First-principles data

crystal  symmetry  case  lab value  theory  remark  result
MgZn5Se4Te2 (10-10)  P31m  slab thickness = 6.2 Å  -  TM  -  theoretical band gap 2.55 eV
Ti2IrRhNi2Al2  P-4m2  neutral Ti on the Al site, 32-atom supercell  -  r2SCAN  -  density of states within about 0.4 eV of the Fermi level 0.759 states/eV per atom
Y2CdZnAs2O2  P-4m2  -  -  PBEsol  -  mean electron mass 1.53 electron masses
Sr3Ag9In2  C2/m  Al on the In site, substitution level 1/4  -  r2SCAN  -  substitution energy 0.39 eV
NbSe2  Cm  -  NbSe2 (2H, P63/mmc): band gap 0 eV (a metal, no gap)  HSE06+D3(BJ)  -  theoretical band gap 0.00 eV
Ca  -  (0001) surface slab, ca. 13 Å thick  -  HSE06  -  density of states within about 0.2 eV of the Fermi level 0.987 states/eV per atom
RhCo3  P4/mmm  (110) surface, 7.2 Å film  -  PBEsol  -  surface energy 2.67 J/m²
TaIrSi (110)  Pnma  slab thickness = 6.5 Å  -  r2SCAN  -  surface energy 2.85 J/m²
α-Ta2C  P-3m1  Sc on the Ta site, substitution level 1/18  -  optB88-vdW  -  density of states within about 0.4 eV of the Fermi level 0.360 states/eV per atom
γ-TaNO  -  Bi on the Ta site (next to 4 N and 2 O), substitution level 1/16  undoped TaNO (C2/m): band gap 2.03 eV (powder, optical)  PBEsol  -  theoretical widest gap near the Fermi level 1.311 eV; theoretical gap between filled and empty levels 1.311 eV
NbCo2Te3  P21/m  2D sheet, thickness of 2 layers  -  HSEsol  doubtful  work function 4.53 eV
InGaSSe  P3m1  2D sheet, thickness of 4 layers  -  HISS  doubtful  ionization potential 6.36 eV
AgCu7  Cmmm  neutral Cu vacancy defect (site 3 of 3), Cu-rich environment, 32 atoms per supercell  -  r2SCAN  -  defect formation energy 0.96 eV
CaCuAl (100)  Pnma  slab thickness = 14.0 Å  -  r2SCAN  -  surface energy 1.13 J/m²
Sr3SiO (001)  Pnma  slab thickness = 14.1 Å  -  SevenNet-0 (machine-learned potential)  -  surface energy 0.25 J/m²
Cd4Hg3S6Se  R3m  -  -  PBE0  -  theoretical gap between filled and empty levels 1.295 eV
Al7P2As5  I-4m2  neutral Al vacancy defect (site 1 of 4), 70-atom cell, chemical potentials of the pure elements  -  PBEsol  -  defect formation energy 4.25 eV
cubic SnO2  Pa-3  Rh on the Sn site, substitution level 1/16  undoped SnO2 (tetragonal): band gap 3.6 eV (bulk value)  TM  -  theoretical widest gap near the Fermi level 0.471 eV; theoretical gap between filled and empty levels 0.000 eV
Ti2PtAl3 (100)  Cmmm  slab thickness = 9.5 Å  -  rMS-RPBEl  -  density of states within about 0.2 eV of the Fermi level 0.632 states/eV per atom
Ag7In2Ga2Sn  Cmmm  Cd substituting for Ag (next to 8 Ag and 4 Sn), 1 in 14  -  r2SCAN  -  lattice constant a 5.815 Å; lattice constant b 6.215 Å; lattice constant c 13.04 Å; mean distance from the doped site to its 12 nearest neighbours 3.031 Å; change in volume per atom 0.989 %
W2NbGe2Si4  Fmm2  -  -  LDA  -  density of states within about 0.4 eV of the Fermi level 0.269 states/eV per atom
NiSn2  Fm-3m  neutral Sn vacancy defect, Ni-rich environment, 24 atoms per supercell  -  PBEsol  doubtful  defect formation energy 0.97 eV
La2Ir3Ga  R-3m  neutral La vacancy defect, 24-atom supercell  -  PBEsol  -  density of states within about 0.4 eV of the Fermi level 0.584 states/eV per atom
4Hb-TaSe2  P63/mmc  Cl on the Se site (site 1 of 2), substitution level 1/24  -  rVV10  -  density of states within about 0.4 eV of the Fermi level 0.596 states/eV per atom
Ag2AsSe3 (100)  Imm2  slab thickness = 9.1 Å  -  MS0  -  electron affinity 4.63 eV
WMo3S4Te4  P-6m2  neutral Mo vacancy (next to 6 Te), 48-atom cell  -  r2SCAN+rVV10  -  mean outward shift of the defect site's first shell of neighbours -0.097 Å; largest shift of a host atom 0.103 Å
YSI  Pmmn  2D sheet, thickness of 2 layers  -  rVV10  doubtful  hole mass (harmonic mean over directions) 0.433 m_e
β-MoNi4 (100)  -  slab thickness = 5.7 Å  -  PBEsol  -  density of states within about 0.2 eV of the Fermi level 1.345 states/eV per atom
Pd8InGa2  Immm  -  -  HSE06  doubtful: it includes the strain energy of another functional's geometry  energy of formation -0.67 eV per atom
NbCoNiAl  F-43m  neutral Al on the Ni site, 32-atom supercell  -  HSE06  -  density of states within about 0.4 eV of the Fermi level 0.353 states/eV per atom; spin polarisation near the Fermi level 0.24 %; net spin moment of the cell 15.42 μB; largest spin moment on one atom 1.761 μB
Y2ZrAs3 (100)  I4/mmm  slab thickness = 8.0 Å  -  r2SCAN  -  mean distance to the nearest neighbour 2.745 Å; distance between the film's outermost nuclei 6.299 Å; shortest distance between two atoms 2.647 Å
6H-perovskite Ba3LaRu2O9  -  neutral Ag interstitial, 30-atom cell, chemical potentials of the pure elements  -  PET-OMat-S (machine-learned potential)  -  defect formation energy 2.84 eV